Simulation summary

Calculations on a two-dimensional structure of SnSSe with r2SCAN yield a calculated band gap of 1.34 eV.
With PBE, we obtain for hafnium(IV) nitride (space group I-43d) a calculated band gap of 1.85 eV. In experiments on Hf3N4 (cubic Th3P4 type, I-43d), the band gap is 1.8 eV (nearly direct; spectroscopy combined with theory, soft X-ray spectroscopy).
With HSE06, we obtain for niobium phosphide (space group P6_3/mmc) a calculated band gap of 0.00 eV. As measured, NbP (non-centrosymmetric tetragonal, I41md) has a band gap of 0 eV (metallic, no gap).
Calculations on Ru3Co (space group Imm2) with PBEsol yield a calculated band gap of 0.00 eV.
Calculations on aluminum oxide (space group Fdd2) with HSE06@PBE yield a calculated band gap of 6.16 eV. As measured, Al2O3 (corundum (alpha), R-3c) has an optical gap of 8.8 eV (300 K, optical spectroscopy).
With PBEsol0, we obtain for zinc-blende ZnS (+0.8% biaxial strain in the (001) plane) a calculated band gap of 3.69 eV. Experiment gives unstrained ZnS (zincblende, F-43m) a band gap of 3.85 eV (19 K, measured value quoted from literature).
With LDA, we obtain for ZnCd4O5 (space group I4/mmm) a calculated band gap of 0.00 eV. When Cd0.8Zn0.2O (alloy, Fm-3m) is measured, the optical gap is 2.52 eV (film, Optical gap).
With rSCAN, we obtain for zirconium germanate (space group Cmmm) a calculated band gap of 1.92 eV.
Calculations on AgNaO (space group I4/mmm) (started as I4/mmm) with WC yield a calculated band gap of 1.20 eV.
With PBE0@PBE, we obtain for SnMgO2 (space group P4mm) (on the lattice of CdSnO2) a calculated band gap of 2.99 eV.
With r²SCAN0, we obtain for Ti4LaCa2LiO12 (space group I4/mmm) a calculated band gap of 4.61 eV.
With PBE, we obtain for a sheet of GaAlTe2 a calculated band gap of 1.90 eV.
Calculations on Ru2PbSrO6 (space group Imm2) with r²SCAN+rVV10 yield a calculated band gap of 0.00 eV.
With PBEsol, we obtain for Ru6TiSrSi4 (space group P6/mmm) a calculated band gap of 0.00 eV.
Calculations on TiSi2O6 (space group C222) with PBE yield a calculated band gap of 4.22 eV.
With PBE, we obtain for NbK3O8 (space group I-42m) (+2.4% biaxial strain in the (100) plane) a calculated band gap of 2.85 eV.
With r²SCAN0, we obtain for GaInP2 (space group P3m1) a calculated band gap of 2.16 eV. In experiments on Ga0.5In0.5P (alloy, F-43m), the band gap is 1.9 eV (298 K, direct, random alloy (disordered Ga/In)).
With r2SCAN, we obtain for NiPt5Si3 (space group Amm2) a calculated band gap of 0.00 eV.
With GW (G0W0@PBE), we obtain for HfZrO4 (space group Cmmm) a calculated band gap of 5.27 eV.
Calculations on a two-dimensional structure of Ga2SeS (+3% biaxial strain in its plane) with HSE06@PBE yield a calculated band gap of 2.49 eV.
Calculations on W2GaCuO8 (space group C2/c) (+1% biaxial strain in the (100) plane) with r2SCAN yield a calculated band gap of 0.87 eV.
Calculations on AlGa2P2As (space group P3m1) (at 6 GPa) with WC yield a calculated band gap of 1.24 eV.
With HSE06@PBE, we obtain for GeSi3 (space group Pm) (-3% biaxial strain in the (001) plane) a calculated band gap of 0.64 eV.
With HSE06@PBE, we obtain for GeC (space group P3m1) (-4.5% biaxial strain in the (0001) plane, other dimensions held) a calculated band gap of 2.48 eV.